Computed values

- monoclinic Fe4Co in C2/m: mBEEF net spin moment 2.43 μ_B/atom
- tetragonal Ni5GaP in P4/mmm: HSE volume 11.2 Å3/atom
- NaHoO2 in R-3m: GGA-PBEsol volume 13.6 Å3/atom
- orthorhombic molybdenum diphosphide (MoP2) in Cmc21, +1.5% strain applied along the [100] axis: HSE volume 14.5 Å3/atom
- AsTe2 in R-3m, on the lattice of AsSe2: rVV10 D(E) averaged from about 0.2 eV below to about 0.2 eV above EF 0.559 states/eV per atom
- 1T-chromium disulfide: RPA@PBEsol (remark: doubtful: it includes the strain energy of another functional's geometry) enthalpy of formation -0.70 eV atom⁻¹
- rhombohedral PtB2SiO6 in R-3: GAM enthalpy of formation -1.47 eV atom⁻¹
- monoclinic Ni6Cu2SnPb11 in Pm: r²SCAN enthalpy of formation 0.10 eV atom⁻¹
- Al7As4Sb3 in R3: GGA-PBEsol (remark: without LO-TO splitting) ω_max(Γ) 340 cm^-1
- monoclinic SrMg4O5 in C2/m, (001)-plane biaxial strain: +1.5%: GGA-PBEsol directional harmonic mean hole mass ⟨1/mh*⟩⁻¹ 0.873 m_0, strain energy per atom 2.975 meV per atom, average in-plane normal stress (+ tensile, − compressive) 2.866 GPa
- tetragonal BaCaTa2O6 in P4/mmm, constrained to the BaSrTa2O6 lattice: GGA-PBEsol D(E) averaged from about 0.2 eV below to about 0.2 eV above EF 0.243 states/eV per atom
- trigonal Ta3VC2P2 in P-3m1: HSE enthalpy of formation -0.87 eV atom⁻¹
- SrTiO3 in I4/m, +2% biaxial strain in the (001) plane: PET-OMAD-S (machine-learned potential) volume 14.4 Å3/atom [experimental value: unstrained SrTiO3 (Pm-3m): volume 11.85 Å³/atom (diffraction)]
- orthorhombic Hf5Pd in Cmmm, -0.5% strain applied along the [100] axis: PET-OMAD-S (machine-learned potential) volume 20.2 Å3/atom
- orthorhombic C4H10NO5Re in Pca21, at p = 2 GPa: vdW-DF-cx effective mass of electrons 6.83 m_0
- trigonal YSc4GaN6 in P3m1: r²SCAN directional harmonic mean hole mass ⟨1/mh*⟩⁻¹ 0.614 m_0, Voigt–Reuss–Hill shear modulus 123.9 GPa, Hill-averaged Young's modulus 309.4 GPa, C11 395.2 GPa, C12 125.6 GPa
- tetragonal Pt4Ag3Sn in I4/mmm: HSE D(E) averaged from about 0.2 eV below to about 0.2 eV above EF 0.296 states/eV per atom
- 1T-niobium ditelluride, -2.4% [11-20] uniaxial strain, lateral dimensions fixed: rVV10 D(E) averaged from about 0.2 eV below to about 0.2 eV above EF 0.702 states/eV per atom, avg. Fermi velocity vF 4.244 10⁵ m/s, strain energy per atom 4.978 meV per atom, uniaxial stress (tension positive) -2.436 GPa
- rhombohedral Rb3TaSeTe3 in R3m, constrained to the K3TaSeTe3 lattice: GGA-PBEsol C11 25.77 GPa, C12 18.41 GPa, C13 15.08 GPa, C33 39.24 GPa, C44 7.01 GPa
- trigonal yttrium sesquiselenide (Y2Se3) in P-3m1: sX-LDA B0 67 GPa
- tetragonal Zr2FeNi9 in P4/mmm: r²SCAN+rVV10 net spin moment 0.44 μ_B/atom
- FeRh2In in Pm-3m: GGA-PBEsol D(E) averaged from about 0.4 eV below to about 0.4 eV above EF 0.749 states/eV per atom, spin polarization near the Fermi level -60.80 %, Voigt–Reuss–Hill shear modulus 48.52 GPa, Hill-averaged Young's modulus 134.5 GPa, maximum site-projected spin moment 3.192 μB, E_MCA (positive: easy axis, negative: easy plane) 0.000 meV per atom
- tetragonal Nd2CoO4 in I4/mmm: SevenNet-0 (machine-learned potential) volume 14.0 Å3/atom
- monoclinic Pd3Fe7 in C2/m: PET-OMat-S (machine-learned potential) Voigt–Reuss–Hill shear modulus 37.78 GPa, Hill-averaged Young's modulus 103.1 GPa, νH 0.364, speed of sound (longitudinal, polycrystalline) 4.435 km s⁻¹, isotropic aggregate VS 2.049 km s⁻¹, θD from elastic constants 291.5 K [experimental value: Pd3Fe7 (alloy, Fm-3m): Young's modulus 72 GPa (295 K, vibrating reed)]
- orthorhombic AgCu2Al3In in Amm2: r²SCAN enthalpy of formation 0.04 eV atom⁻¹
- orthorhombic TaW7 in Immm: PET-MAD-S 1.6 (machine-learned potential) (remark: without LO-TO splitting) ω_max(Γ) 198 cm^-1
- rhombohedral Mg2Be2ZnTe5 in R3m: r²SCAN enthalpy of formation -0.34 eV atom⁻¹
- monoclinic FeGaI6 in Cm: PBEsol+SOC net spin moment 0.61 μ_B/atom
- monoclinic Sr3CaAg8 in C2: GGA-PBEsol volume 24.0 Å3/atom
- rhombohedral Sb2Se2Te in R3m, sheared by +2.4% between the [11-20] and [0001] axes: r²SCAN+rVV10 calculated band gap 0.54 eV
- cubic Sc4GeTe3 in Pm-3m, (001)-plane biaxial strain: +2%: HSEsol D(E) averaged from about 0.2 eV below to about 0.2 eV above EF 0.314 states/eV per atom
- rhombohedral Ni2CuSn4 in R-3m, (0001)-plane biaxial strain: +1%: r²SCAN D(E) averaged from about 0.2 eV below to about 0.2 eV above EF 0.328 states/eV per atom, strain energy per atom 1.891 meV per atom, average in-plane normal stress (+ tensile, − compressive) 1.735 GPa